Simulation summary

## ordered Rb₀.₅Na₀.₅Cl₀.₅I₀.₅ (P4mm, no. 99), (110)-oriented surface, 12.9 Å film
SCAN results
ionisation energy: 6.01 eV

## InAl₂BP₄ (P3m1, no. 156), (112̄0)-oriented surface, 9.4 Å film
DFT-r2SCAN results
ionisation energy: 5.16 eV

## Bi₃Sb₃SeS₂Te₆, two-dimensional (2D) nanosheet
HSE06@PBE results
remark: doubtful
ionisation energy: 5.02 eV

## In2NAs (P3m1), (11-20) surface, 5.8 Å film
DFT-PBEsol results
ionisation energy: 4.99 eV

## Sc₂Te₃ (scandium telluride) (R3̄m, no. 166), two-dimensional (2D) nanosheet, 1 layer
r²SCAN+rVV10 results
ionisation energy: 5.53 eV

## AlSb (aluminum antimonide) (F4̄3m, no. 216), (110)-oriented surface, 10.9 Å film
revPBE+D3 results
ionisation energy: 4.78 eV
observed: ionisation energy = 5.22 eV (single crystal, (110) face, 2e+17 carriers per cm³, 300 K, p-type, photoemission threshold)

## Na₂PtC₂ (sodium platinum carbide) (P3̄m1, no. 164), (112̄0)-oriented surface, 6.8 Å film
DFT-r2SCAN results
ionisation energy: 3.65 eV

## InTe (P63/mmc), sheet, 1 layer
PBE+D3(BJ) results
ionisation energy: 5.47 eV

## AlSe (aluminum selenide) (C2/m, no. 12), two-dimensional (2D) nanosheet, 2 layers
r²SCAN+D3(BJ) results
ionisation energy: 5.20 eV

## WS₂ (tungsten sulfide) (P6₃/mmc, no. 194), two-dimensional (2D) nanosheet, 2 layers
rev-vdW-DF2 results
ionisation energy: 5.39 eV
observed: WS2 (R3m): ionisation energy = 5.74 eV (film, 1 layer)

## ordered In₀.₅Ga₀.₅Se (P6₃mc, no. 186), two-dimensional (2D) nanosheet, 2 layers
PBE+D3(BJ) results
remark: doubtful
ionisation energy: 5.41 eV

## ε-GaTe, two-dimensional (2D) nanosheet, 3 layers
HSE06@PBE results
ionisation energy: 4.97 eV
observed: GaTe (C2/m): ionisation energy = 4.95 eV